Computed values

When Co2PdNiGe4 [Pm] (-1% uniaxial strain along [010]) is calculated with GGA-PBEsol, the D(E) averaged from about 0.2 eV below to about 0.2 eV above EF is 0.350 states/eV per atom, the total energy per atom referenced to zero strain is 0.365 meV/atom and the axial stress under uniaxial loading (tensile positive) is -0.576 GPa. When ordered K0.5Li0.5O4I [R-3m, #166] (pressurized to 5 GPa) is calculated with GGA-PBE, the theoretical minimum direct band gap is 1.243 eV. When Lu2CoGa8 [P4/mmm] is calculated with GGA-PBE, the atomic volume is 18 Å3/atom. When RbTlBi2O4 [C2, #5] is calculated with HSE06@PBE, the theoretical minimum direct band gap is 3.237 eV. We ran r²SCAN on KNbV2O8 [R-3, #148] and found that its maximum spin magnetic moment on a single atom is 0.000 μB. We ran PET-OMat-S (machine-learned potential) on Ta3B2Si [P-3m1, #164] and found that its atomic volume is 14 Å3/atom. We ran PBE+U on MgCdV2O7 [Ima2, #46] and found that its atomic volume is 11 Å3/atom. When TiCo2Ni [P4/mmm, #123] is calculated with MACE-MPA-0 (machine-learned potential), the elastic modulus C44 is 154.4 GPa, the Poisson's ratio (Hill) is 0.273, the polycrystalline longitudinal sound velocity is 6.812 km s⁻¹, the aggregate shear-wave velocity VS is 3.806 km s⁻¹ and the Debye temperature derived from elastic moduli is 554.7 K. We ran PET-OMAD-S (machine-learned potential) on δ′-Ti2N and found that its atomic volume is 12 Å3/atom. Measurements on it find a volume of 12.58 Å³/atom (diffraction). We ran r²SCAN on AlSb (-1.6% uniaxial strain parallel to [110]) and found that its static dielectric constant κ is 11. Measurements on unstrained AlSb (F-43m) find a static permittivity of 11 (300 K). We ran GGA-PBEsol on a 2D slab of AsTeCl and found that its valence band maximum below the vacuum level is 5.7 eV. When CoPt [Pm-3m, #221] is calculated with GGA-PBEsol, the D(E) averaged from about 0.2 eV below to about 0.2 eV above EF is 1.710 states/eV per atom, the average Fermi velocity is 2.375 10⁵ m/s, the spin polarization near EF is -86.41 % and the maximum spin magnetic moment on a single atom is 1.979 μB. In experiments on CoPt (P4/mmm), the ordered moment is 1.7 μB (powder, for Co, neutron diffraction).